Computed values

According to B3PW91, 6H-carborundum in P6₃mc, no. 186 (+1.5% [11̄00]/[112̄0] shear strain) has a calculated energy gap of 3.28 eV. When unstrained SiC (6H, P63mc) is measured, the band gap is 3.02 eV (indirect).

According to DFT-PBEsol, Mo₆W₅Ru in Immm, no. 71 has a calculated energy gap of 0.00 eV.

According to DFT-HSE06, Sr₃Al₃Si₂VO₁₄ in P321, no. 150 has a calculated energy gap of 3.47 eV.

At the mBEEF level, Mo4ReS9Te in Cm shows a calculated energy gap of 0.00 eV.

At the DFT-r2SCAN level, ScFe₆Ge₄ in R3̄m, no. 166 (ferromagnetic alignment) shows a calculated energy gap of 0.00 eV.

According to DFT-HSE06, Ba₄Sr₃MgSi₄ in Pm, no. 6 has a calculated energy gap of 0.51 eV.

According to DFT-HSE06, RaZn₂P₂ in P3̄m1, no. 164 has a calculated energy gap of 1.23 eV.

According to DFT-HSE06, HfNi₂Al₅ in I4/mmm, no. 139 (under biaxial strain of -4.5% in the (001) plane) has a calculated energy gap of 0.00 eV.

At the DFT (LDA) level, CdI2-type silicon(IV) sulfide shows a calculated energy gap of 1.19 eV.

At the HSE06+D3(BJ) level, LaHBrI in P3̄m1, no. 164 (with the lattice vectors of YHBrI) shows a calculated energy gap of 3.68 eV.

According to DFT-HSE06, CeAu₆Si₂ in P4/mmm, no. 123 has a calculated energy gap of 0.00 eV.

At the GW (G0W0@PBE) level, carbon dioxide in Pbcn, no. 60 shows a calculated energy gap of 10.32 eV.

According to DFT-PBEsol, CuS₂O₇ in P1̄, no. 2 has a calculated energy gap of 0.47 eV.

At the DFT-HSE06 level, Zn₂OS in Pmmn, no. 59 shows a calculated energy gap of 2.30 eV. When ZnO0.5S0.5 (alloy) is measured, the band gap is 2.6 eV (films by pulsed laser deposition and ALD).

At the DFT-HSE06 level, barium titanium selenide in Pm3̄m, no. 221 shows a calculated energy gap of 0.00 eV. In the lab, BaTiSe3 (P31c) shows a band gap of 0.2 eV (lowest absorption edge in polarised infrared transmission).

According to DFT-r2SCAN, Ti₄IrAu in P4/mmm, no. 123 has a calculated energy gap of 0.00 eV.

At the mBEEF level, Bi₂Ta₂O₇ in Fd3̄m, no. 227 (with the lattice vectors of Bi₂Ir₂O₇) shows a calculated energy gap of 0.00 eV.

At the mBEEF level, MoPt in Pmma shows a calculated energy gap of 0.00 eV.

According to DFT-PBEsol, Zr₂CrAg in P4/mmm, no. 123 (under biaxial strain of +2% in the (001) plane) has a calculated energy gap of 0.00 eV.

At the DFT-HSE06 level, Zr₃MoC₄ in R3̄m, no. 166 shows a calculated energy gap of 0.00 eV.

At the HLE17 level, InB₃P₃As in Cm, no. 8 shows a calculated energy gap of 0.56 eV.

According to revM06, CClN in I4mm has a calculated energy gap of 8.56 eV.

At the M11 level, K₃NaNb₄O₁₂ in Im3̄m, no. 229 (under biaxial strain of -3.6% in the (111) plane) shows a calculated energy gap of 8.28 eV.

According to r2SCAN50, C₁₁H₇N in P2₁, no. 4 (+2.25% equibiaxial strain in (001), other strain components zero) has a calculated energy gap of 5.77 eV.